Computed values

Q: What does r²SCAN+D3(BJ)-ATM give for YAlO3 (Pnma)?
A: The volume is 10 Å³/atom.
Experiment gives YAlO3 (P63/mmc) a volume of 12.34 Å³/atom (diffraction).

Task: estimate the PBEsol result for TlHgInBrCl5 (P1, no. 1).
Answer: volume 30 Å³/atom

Task: estimate the HSE06 result for Mg3ZnHf4N8 (C2, no. 5).
Answer: volume 14 Å³/atom

Q: What does LDA give for CaY2AlO (P4/mmm)?
A: The volume is 20 Å³/atom.